Simulation summary

When aluminum tantalate in C2/m is calculated with GGA-PBE, the smallest interatomic separation is 1.823 Å. We ran HSE06@PBE on ZnBeSe₂(110) in I-42d (3.9 Å thick layer) and found that its calculated min. direct gap is 4.026 eV. When a neutral O vacancy (site 5 of 8) in MgZnO2 in Cm (32-atom cell, from the pure elements) is calculated with r2SCAN+D3(BJ)-ATM (remark: doubtful: it includes the strain energy of another functional's geometry), the E_form is 5.3 eV. When a 2D form of monoclinic indium monoselenide in C2/m (4-layer stack) is calculated with PBE+D3(BJ), the electron affinity (EA) is 4.2 eV. Measurements on InSe (layered, R3m) find an electron affinity of 4.45 eV (few layers). We ran PET-OMat-S (machine-learned potential) on GeSi₁₁ in P-4m2 and found that its bulk modulus is 85 GPa. We ran GGA-PBEsol on ordered CdSn₀.₅Ge₀.₅O₃ in R3 (remark: doubtful) and found that its mean high-frequency relative permittivity is 5.280 and its isotropically averaged refractive index n(λ → ∞) is 2.298. We ran GGA-PBEsol on a neutral Co vacancy (site 1 of 2) in Co₂LiO₄ in P2/m (vs. pure elements, 28 atoms/cell) (remark: doubtful: it includes the strain energy of another functional's geometry) and found that its E_form is 3.8 eV. When ordered Sc₀.₅Al₀.₅N in Pmmn is calculated with PET-OMat-S+D3(BJ) (machine-learned potential), the atomic volume is 10 A^3/atom. We ran SCAN on ordered W₀.₅Mo₀.₅Te₂ in P2₁/m (remark: doubtful: it includes the strain energy of another functional's geometry) and found that its E_f is -0.1 eV atom⁻¹. When β-copper pyrophosphate(110) in C2/m (5.2 Å thick layer) is calculated with r²SCAN, the largest on-site spin moment is 0.656 μB. When LiNbO3-type zinc metastannate(11-20) (8.0 Å thick layer) is calculated with rigid-ion Morse (force field), the surface energy σ is 2.0 J m⁻². When a sheet of α-SnO in P4/nmm (4 layers) is calculated with rev-vdW-DF2, the electron affinity (EA) is 3.9 eV. In the lab, SnO (P4/nmm) shows an electron affinity of 3.8 eV (printed film about 4 nm thick, UPS).